Calculated properties

We ran HSE06 hybrid DFT on a (100)-oriented surface of BeZn₃Se₄ (beryllium zinc selenide) in I4̄2m, #121 (film thickness 5.5 Å) and found that its theoretical band gap is 1.57 eV.
When a (010)-oriented surface of MgZnO₂ (magnesium zinc oxide) in Pmc2₁, #26 (film thickness 16.8 Å) is calculated with SCAN, the electron affinity is 3.15 eV.
We ran DFT (PBEsol) on Hf₆RuS (hafnium ruthenium sulfide) in P1̄, #2 and found that its volume is 19.7 Å³ per atom.
We ran DFT (PBEsol) on a neutral Pt vacancy defect (site 1 of 5) in V-Mo-Pt compound VMoPt₁₄ in P4/mmm, #123 (supercell size: 32 atoms) and found that its density of states within about 0.4 eV of the Fermi level is 1.048 states/eV per atom and its largest spin moment on one atom is 0.000 μB.
When Mn2TiS4 in C2/m is calculated with HSE06 hybrid DFT (remark: doubtful: it includes the strain energy of another functional's geometry), the energy of formation is -0.92 eV per atom.
We ran DFT-LDA on a (010)-oriented surface of Sr₂Ir₂CuSi₃ (strontium iridium copper silicide) in Amm2, #38 (film thickness 8.4 Å) and found that its work function is 3.18 eV.
Experimentally, CaAuP (P63/mmc) has a volume of 20.47 Å³/atom (diffraction). We ran r2SCAN meta-GGA on CaAuP (calcium gold phosphide) in P6₃/mmc, #194 and found that its volume is 20.8 Å³ per atom.
We ran r2SCAN meta-GGA on CrTi₂NbN₄ (chromium titanium niobium nitride) in P2/m, #10 and found that its lattice constant a is 5.202 Å, its lattice constant b is 3.013 Å and its lattice constant c is 5.251 Å.
When a Zn-on-Ga substitution (14-fold site) in Ir-Pt-Ga compound Ir₃PtGa₄ in P4/mmm, #123 (1 in every 16 substituted) is calculated with N12 (remark: doubtful: it includes the strain energy of another functional's geometry), the substitution energy is 0.37 eV.
When a (101̄0)-oriented surface of YAuO₂ (yttrium gold oxide) in P6₃/mmc, #194 (film thickness 15.3 Å) is calculated with r2SCAN meta-GGA, the ionization potential is 5.57 eV.
We ran r²SCAN+SOC on a (100)-oriented surface of Mg-Ti-Pt compound MgTi₂Pt₂ in P4/mbm, #127 (film thickness 3.8 Å) and found that its work function is 4.05 eV.
When the (11-20) surface of SrRh2O6 in P-31m (5.2 Å film) is calculated with r2SCAN meta-GGA, the electron affinity is 4.94 eV.
We ran rev-vdW-DF2 on VWPd in P4/nmm and found that its density of states within about 0.4 eV of the Fermi level is 0.757 states/eV per atom.
We ran HSE06 hybrid DFT on a neutral Cd vacancy defect (site 1 of 3) in PbCd₃S₄ (lead cadmium sulfide) in Pm, #6 (supercell size: 32 atoms) and found that its theoretical widest gap near the Fermi level is 0.757 eV, its theoretical gap between filled and empty levels is 0.755 eV, its net spin moment of the cell is 2 μB and its largest spin moment on one atom is 0.606 μB.
When a Te-on-Cl substitution in CN₅H₄Cl in Cc, #9 (1 in every 4 substituted) is calculated with HSE06 hybrid DFT (remark: doubtful: it relaxed to a cell whose proportions differ from the given one's by over 8%), the theoretical widest gap near the Fermi level is 1.510 eV, the theoretical gap between filled and empty levels is 1.510 eV, the net spin moment of the cell is 1 μB and the largest spin moment on one atom is 0.124 μB.
We ran optB88-vdW on a neutral Co-on-Zr antisite in ScZrCoSi2 in C2/m (30-atom cell) and found that its density of states within about 0.4 eV of the Fermi level is 0.693 states/eV per atom, its spin polarisation near the Fermi level is -2.79 %, its net spin moment of the cell is 1.106 μB and its largest spin moment on one atom is 0.952 μB.